DFT results

ordered Fe5Sn0.5Ge0.5 (space group C2/m, #12), same cell size and shape as Fe10SnPb; r2SCAN meta-GGA; DOS near E_F (about ±0.4 eV): 0.629 states/eV per atom; spin polarization P close to the Fermi level: -48.43 %; maximum local spin moment: 2.876 μB
Sc3TeS2 (space group P-3m1, #164), under 1 GPa pressure; r2SCAN+D3(BJ); DOS near E_F (about ±0.4 eV): 0.559 states/eV per atom
Ca4CoNi3Ga8 (space group Cm, #8), same cell size and shape as Ba4CoNi3Ga8; HSEsol; DOS near E_F (about ±0.4 eV): 0.475 states/eV per atom
ScZr3Co8 (space group R3m, #160); HSE06 hybrid DFT (remark: doubtful: a missing or small moment may come from starting with too little spin, or none); DOS near E_F (about ±0.4 eV): 0.792 states/eV per atom
Pt2Al (space group Pmma, #51); rMS-RPBEl; DOS near E_F (about ±0.4 eV): 0.242 states/eV per atom
ordered NbMo0.5W0.5PtAl5 (space group Fmm2, #42), under 5 GPa pressure; vdW-DF2; DOS near E_F (about ±0.4 eV): 0.469 states/eV per atom
HfCoSi (space group Pnma, #62), -1% (010) biaxial strain; r2SCAN meta-GGA; DOS near E_F (about ±0.4 eV): 0.646 states/eV per atom; strain energy: 3.202 meV/atom; avg. in-plane stress (+ = tension): -3.538 GPa
SnGe5 (space group P21/m), +1.5% biaxial strain in the (001) plane, other dimensions held; v2-sregTM; DOS near E_F (about ±0.4 eV): 0.062 states/eV per atom
ordered Hf0.75Ti0.25TaSi (space group Amm2, #38), ε_[010] = -2%, uniaxial; DFT-LDA; DOS near E_F (about ±0.4 eV): 0.505 states/eV per atom
Ti3GaN2 (space group P63/mmc), at 2.5 GPa; HSE06 hybrid DFT; DOS near E_F (about ±0.4 eV): 0.378 states/eV per atom
MnBBiO (space group Pmc21); DFT (PBEsol); DOS near E_F (about ±0.4 eV): 0.434 states/eV per atom; maximum local spin moment: 3.407 μB
Y2NiPdAs2 (space group Pmc21); DFT (PBEsol); DOS near E_F (about ±0.4 eV): 0.381 states/eV per atom
Ag3InGa2Se6 (space group C2/m, #12), ε_[100] = +4.5%, uniaxial; mBEEF (remark: doubtful: the cells may differ in a second way, such as a distortion that only some of them made, so their differences needn't come from the stated change); DOS near E_F (about ±0.4 eV): 0.117 states/eV per atom
Ba3Sr2CaPd3Ag3 (space group C2, #5), +2% (100) biaxial strain; DFT-LDA; DOS near E_F (about ±0.4 eV): 0.515 states/eV per atom
CoNi4Ru2Si4 (space group P3m1, #156); HSE06 hybrid DFT; DOS near E_F (about ±0.4 eV): 0.462 states/eV per atom
Hf3Co2V2Si5 (space group Pmm2, #25); r2SCAN meta-GGA; DOS near E_F (about ±0.4 eV): 0.413 states/eV per atom; spin polarization P close to the Fermi level: -10.08 %; maximum local spin moment: 1.835 μB
TiCoNiAl (space group P4_222, #93); HISS; DOS near E_F (about ±0.4 eV): 0.508 states/eV per atom
Sc3CoAg2 (space group Cmmm, #65); r2SCAN meta-GGA; DOS near E_F (about ±0.4 eV): 0.719 states/eV per atom
CaTaO2 (space group C2/m, #12); PBEsol+SOC; DOS near E_F (about ±0.4 eV): 0.274 states/eV per atom
MoAu4 (space group C2/m), on the lattice of CrAu4; r2SCAN meta-GGA; DOS near E_F (about ±0.4 eV): 0.539 states/eV per atom; maximum local spin moment: 2.134 μB
CuVO3 (space group Im-3, #204), -3% (001) biaxial strain; DFT (PBEsol); DOS near E_F (about ±0.4 eV): 0.473 states/eV per atom; strain energy: 27.39 meV/atom; avg. in-plane stress (+ = tension): -15.63 GPa
VAu4 (space group C2/m, #12), -2.4% (001) biaxial strain; HSE06 hybrid DFT; DOS near E_F (about ±0.4 eV): 0.227 states/eV per atom; maximum local spin moment: 2.547 μB; strain energy: 10.12 meV/atom; avg. in-plane stress (+ = tension): -4.116 GPa [experimental value: unstrained VAu4 (I4/m): ordered moment 1 μB (for V, pulsed-field magnetization)]
SrCaPd2CuGe3 (space group P1, #1), +2% uniaxial deformation along [001], cell otherwise fixed; BLYP; DOS near E_F (about ±0.4 eV): 0.562 states/eV per atom
Ta6W5Nb (space group Immm, #71), -1.5% (001) biaxial strain, out-of-plane dimension fixed; HSE06 hybrid DFT; DOS near E_F (about ±0.4 eV): 0.699 states/eV per atom; strain energy: 13.93 meV/atom; avg. in-plane stress (+ = tension): -9.216 GPa